Within r²SCAN, KAgReCl$_6$ [No. 131] is found to have a volume of 28.4 Å^3/atom.

NaWF4 [P2/c] was studied in r2SCAN+U, where its calculated electronic band gap equals 3.40 eV.

RbCuHgF$_6$ [No. 216] was studied in r²SCAN, where its ρ equals 5.34 g/cm^3, its energy relative to competing phases equals 33 meV per atom and its cohesive energy (E$_{coh}$) equals 3.12 eV per atom.

Within r2SCAN+rVV10, Na2CdS2 [Ibam] is found to have a ρ of 3.20 g/cm^3, an energy relative to competing phases of 47 meV per atom and a cohesive energy (E$_{coh}$) of 3.01 eV per atom.

Pd$_7$Al [No. 225] was studied in PBE, where its volume equals 15.1 Å^3/atom.

SmMnCoSiC [C2/m] was studied in r²SCAN, where its modulus of rigidity (G) equals 90 GPa and its E equals 220 GPa.

Be3As2 [P42/nmc] was studied in diffusion Monte Carlo on cohesion (with LDA's fixed nodes, against r2SCAN), where its ΔE$_{coh}$ (DMC − DFT) equals -0.30 eV per atom.

CaLa$_2$ZrO$_6$ [No. 146] (temperature: 300) was studied in Boltzmann equation in PET-MAD, on a structure that the potential relaxed and DFT didn't, where its direction-averaged lattice thermal conductivity at room temperature from the phonon BTE with a machine-learning interatomic potential equals 4.67 W/m-K, its BTE-calculated κ$_{latt}$ in the direction of easiest heat flow at room temperature (ML interatomic potential) equals 5.36 W/m-K, its phonon thermal conductivity κ$_{ph}$ in the direction where it is lowest, from the Boltzmann equation with an ML potential at room temperature equals 3.29 W/m-K, its highest-to-lowest directional ratio of lattice thermal conductivity κ$_l$ at room temperature obtained by solving the BTE with a machine learning potential (MLP) equals 1.63, its isotopically pure mean κ$_L$ at room temperature (MLIP, BTE) equals 4.67 W/m-K and its average phonon linewidth-to-frequency ratio at room temperature from the Boltzmann transport equation with a machine-learned interatomic potential equals 3.1 %.

Within r2SCAN+rVV10, Ba$_3$Se$_4$I$_2$ [No. 15] is found to have a volume of 35.9 Å^3/atom.

Within r²SCAN, RhPd4Zn5 [P4/mmm] is found to have a modulus of rigidity (G) of 34 GPa and an E of 96 GPa.

Ca$_2$LaPt [No. 62] was studied in PBE, where its volume equals 31.6 Å^3/atom.

Within PBE, Sc2Zn3In [R-3m] is found to have a ρ of 5.96 g/cm^3, an energy relative to competing phases of 56 meV per atom, a cohesive energy (E$_{coh}$) of 2.63 eV per atom and a DOS at the Fermi level of 0.99 per eV per atom.

rock-salt NaBr [Fm-3m] was studied in r2SCAN+rVV10, where its enthalpy of formation equals -1.80 eV per atom. In experiments on NaBr (Fm-3m), the formation enthalpy is -361 kJ/mol (cubic, 298 K).

Within r²SCAN, CrMnAs$_2$ [No. 164] is found to have a highest magnetic moment on any atom of 3.83 Bohr magnetons, a magnetisation μ$_{0M}$ of 1.16 T, an abs((N_↑ − N_↓)/(N_↑ + N_↓)) at E$_F$ of 54 % and an E(lowest non-FM order) − E(FM) of 58 meV per magnetic atom.

Within HSE06, NaAuO$_2$ [No. 12] is found to have a calculated smallest direct band-gap energy E$_g$,dir of 3.39 eV.

Within PBE, Ta$_5$RhB$_4$ [No. 128] is found to have a volume of 12.3 Å^3/atom.

Within r2SCAN+rVV10, AgTcCl6 [P-1] is found to have a highest magnetic moment on any atom of 1.65 Bohr magnetons, a magnetisation μ$_{0M}$ of 0.13 T, an abs((N_↑ − N_↓)/(N_↑ + N_↓)) at E$_F$ of 100 % and an E(lowest non-FM order) − E(FM) of 12.8 meV per magnetic atom.

Fe$_3$Cl$_8$ [No. 1] (transition: Curie) was studied in r2SCAN linear response, Monte Carlo, where its T$_C$ (linear response) equals 131 K.

Within r²SCAN, Mn$_5$Fe$_2$S$_8$ [No. 38] is found to have a volume of 21.3 Å^3/atom.

Cu$_2$GaTe$_3$ [No. 9] was studied in r2SCAN+rVV10, where its enthalpy of formation equals -0.24 eV per atom.

Nb$_4$O$_5$I$_{10}$ [No. 3] was studied in HSE06+D3, where its enthalpy of formation equals -1.25 eV per atom.

Within PBEsol, ZnTe [F-43m] is found to have a volume of 27.9 Å^3/atom. In experiments on ZnTe (F-43m), the volume is 28.22 Å³/atom (diffraction).

MgTiTeCl$_3$ [No. 156] was studied in r2SCAN+U+rVV10 (remark: the magnetic order is undecided), where its highest magnetic moment on any atom equals 0.93 Bohr magnetons, its magnetisation μ$_{0M}$ equals 0.08 T and its E(lowest non-FM order) − E(FM) equals 0.0 meV per magnetic atom.

TaTl3Po4 [I-43m] was studied in DD-r2SCANH with spin-orbit coupling, where its lowest direct band-to-band transition energy minus band gap in DD-r2SCANH equals 0.11 eV.

NiCoPt$_2$O$_6$ [No. 65] was studied in HSE06, where its calculated smallest direct band-gap energy E$_g$,dir equals 2.70 eV and its ρ equals 9.58 g/cm^3.

Within r2SCAN+U, KFeGe$_2$O$_6$ [No. 43] is found to have a volume of 17.3 Å^3/atom.

Within r²SCAN, MnCu$_2$Zn [No. 123] is found to have a volume of 12.8 Å^3/atom.

BaPtTe [No. 194] was studied in PBE, where its volume equals 29.6 Å^3/atom.

TiO(OH)$_2$ [No. 8] was studied in r2SCAN+rVV10, harmonic, where its lowest Γ-point optical phonon frequency (r2SCAN, negative if imaginary) equals 156 cm⁻¹, its r2SCAN maximum zone-center phonon frequency without the nonanalytic correction equals 3677 cm⁻¹, its lowest phonon frequency at cell-doubling wave vectors from r2SCAN (negative values denote imaginary modes) equals 27 cm⁻¹, its softest unstable phonon frequency calculated with the r2SCAN functional (negative, or 0 if there is none) equals 0 cm⁻¹, its highest frequency in the r²SCAN phonon dispersion equals 3682 cm⁻¹ and its avg. phonon freq. (DFT, r2SCAN) equals 802 cm⁻¹.

AgPbSeF [No. 67] was studied in r2SCAN+rVV10, where its volume equals 20.7 Å^3/atom.

Within r²SCAN, TiWP$_2$ [No. 194] is found to have a modulus of rigidity (G) of 120.4 GPa and an E of 298 GPa.

LiLaTi$_2$O$_6$ [No. 146] was studied in HSE06, where its calculated electronic band gap equals 4.24 eV.